Simulation summary

## Mg2(OH)3Cl [Pmn21]
r2SCAN+rVV10 results
cell volume per atom: 9.8 A^3/atom

## Sr2MnMoO6 [R-3]
r2SCAN+U results
cell volume per atom: 12.8 A^3/atom
experiment: Sr2MnMoO6 (P21/c): volume 12.81 Å³/atom (diffraction)

## ordered Cs0.5Rb0.5Se [Imm2]
r²SCAN results
cell volume per atom: 46.0 A^3/atom

## VIrB [Pnma]
r²SCAN results
cell volume per atom: 11.2 A^3/atom

## rubidium iodate (RbIO3) [R3m]
PBE results
cell volume per atom: 20.0 A^3/atom
experiment: RbIO3 (Pm-3m): volume 18.47 Å³/atom (diffraction)

## CeNiAl4 [Cmcm]
r²SCAN results
cell volume per atom: 17.7 A^3/atom
experiment: volume 18.17 Å³/atom (diffraction)

## Zr3MoO8 [I-42m], non-spin-polarized
r²SCAN results
cell volume per atom: 11.1 A^3/atom

## Er2Au [Pnma]
r²SCAN results
cell volume per atom: 25.1 A^3/atom

## Zn3HfTaN5 [P21]
r²SCAN results
cell volume per atom: 12.9 A^3/atom

## KMoF4 [P4/mbm]
r²SCAN results
cell volume per atom: 16.7 A^3/atom

## LuPdSi [Pnma]
PBE results
cell volume per atom: 18.1 A^3/atom

## Ca3HgTl [P4_2/mnm]
r²SCAN results
cell volume per atom: 31.1 A^3/atom

## TaW2ReB4 [Pmm2]
r²SCAN results
cell volume per atom: 10.5 A^3/atom

## Sn3Se4 [I-43d]
PBE results
cell volume per atom: 24.9 A^3/atom

## MgNiGe2O6 [C2/c]
r2SCAN+U results
cell volume per atom: 10.8 A^3/atom

## BaCdPb [P6_3/mmc]
r2SCAN+rVV10 results
cell volume per atom: 34.7 A^3/atom

## BaLaSbO4 [I4mm]
r²SCAN results
cell volume per atom: 18.4 A^3/atom

## double perovskite Ba2YSbO6
HSE06 results
cell volume per atom: 14.9 A^3/atom

## Bi4PtBr4 [C2/m]
r2SCAN+D4 results
cell volume per atom: 30.8 A^3/atom

## La2AuP2O [C2/m]
r2SCAN+rVV10 results
cell volume per atom: 20.9 A^3/atom

## KTaSe3 [P2_1/c]
r²SCAN results
cell volume per atom: 28.7 A^3/atom

## ScCrFeSi2 [P4/nmm]
r²SCAN results
cell volume per atom: 14.7 A^3/atom

## Cu2FeCrO4 [P2/m]
r2SCAN+U results
cell volume per atom: 11.2 A^3/atom

## Li4Ti3O8 [F222]
r²SCAN results
cell volume per atom: 9.4 A^3/atom